CsIO4 (Pnma): calculated and measured properties

### Density
| source | value | notes |
|---|---|---|
| r²SCAN | 4.22 g/cm³ | calculated |
| lab | 4.26 g/cm³ | - |
| lab | 4.259 g/cm³ | 288 K |

### Volume
| source | value | notes |
|---|---|---|
| r²SCAN | 21.21 Å³/atom | calculated |
| lab | 21.20 Å³/atom | diffraction |